First-principles data

Q: What does DFT-HSE06 give for CuScOTe [P4/nmm]?
A: The computed band gap is 1.30 eV.

Q: What does M06-SX give for MgZn5Se2Te4 [P3m1] (+0.75% uniaxial strain along [1-100])?
A: The computed band gap is 1.73 eV.

Q: What does DFT-HSE06 give for CrB-type WB?
A: The computed band gap is 0.00 eV.
Experiment gives it a band gap of 0 eV (β, orthorhombic Bf CrB-type, metallic, no gap).

Q: What does DFT-HSE06 give for Al2BiLaO6 [P-3m1, no. 164]?
A: The computed band gap is 3.31 eV.

Q: What does TM give for Al2AuPd [C2/m, no. 12]?
A: The computed band gap is 0.00 eV.

Task: estimate the SCAN result for Hf2CAs [P63/mmc, no. 194] (+2% biaxial strain in the (0001) plane, other dimensions held).
Answer: computed band gap 0.00 eV

Q: What does MS0 give for In2AgNaSe4 [Fmm2, no. 42]?
A: The computed band gap is 0.79 eV.

Q: What does DFT-HSE06 give for kesterite CdCu2GeSe4 [I-4, no. 82]?
A: The computed band gap is 1.02 eV.
In experiments on CdCu2GeSe4 (α, stannite type, I-42m), the band gap is 1.29 eV.

Q: What does DFT-PBEsol give for NbZrHfN2 [R3m, no. 160]?
A: The computed band gap is 0.00 eV.

Q: What does DFT-HSE06 give for CuV2 [P-3m1, no. 164]?
A: The computed band gap is 0.00 eV.

Q: What does r2SCAN+D3(BJ) give for CSe2 [Pnma, no. 62]?
A: The computed band gap is 2.25 eV.

Task: estimate the HISS result for CuMo [R-3m, no. 166].
Answer: computed band gap 0.00 eV

Task: estimate the PBEsol+D3(BJ) result for ordered SnS1.5Te0.5 [P3m1, no. 156] (-3% uniaxial strain along [1-100]).
Answer: computed band gap 0.00 eV

Q: What does DFT-HSE06 give for TaYN2O [P21/c, no. 14]?
A: The computed band gap is 2.74 eV.
Experiment gives TaYN2O (alloy, Pnma) a band gap of 2.1 eV (diffuse reflectance).

Task: estimate the PBE0 result for ordered Mo0.5W0.5N2 [P-6m2, no. 187] (+3% biaxial strain in the (11-20) plane) (remark: doubtful: the step to a band edge, which was taken from another method's bands, may not hold here).
Answer: computed band gap 2.01 eV

Task: estimate the DFT (LDA) result for ordered Ge0.75Sn0.25Se0.5Te0.5 [P4mm, no. 99] (+1.6% uniaxial strain along [110], other dimensions held).
Answer: computed band gap 0.35 eV

Q: What does SCAN+rVV10 give for PbCdSSe [R-3m]?
A: The computed band gap is 0.73 eV.

Task: estimate the HSE12s result for AgPt2Mg6 [P-3m1, no. 164].
Answer: computed band gap 0.00 eV

Task: estimate the DFT-HSE06 result for CuGeSbSe [R3m, no. 160] (on the lattice of CuGeAsSe).
Answer: computed band gap 0.00 eV

Q: What does DFT-HSE06 give for PbAg2SiSe2Te2 [C2, no. 5]?
A: The computed band gap is 1.40 eV.

Q: What does DFT-HSE06 give for Mo13Zr3 [Amm2, no. 38] (on the lattice of V3Mo13)?
A: The computed band gap is 0.00 eV.

Task: estimate the B3PW91 result for Hg3Zn3S4Te2 [P3m1, no. 156].
Answer: computed band gap 0.25 eV

Task: estimate the PBEsol+SOC result for Zn4LaBa3 [P4/mmm, no. 123].
Answer: computed band gap 0.00 eV

Task: estimate the DFT-PBEsol result for CsYCdSe3 [Cmcm].
Answer: computed band gap 2.09 eV
In experiments on it, the optical gap is 2.54 eV (for light along the 11.1 Å axis, at an unstated temperature, by optical absorption, on a single crystal).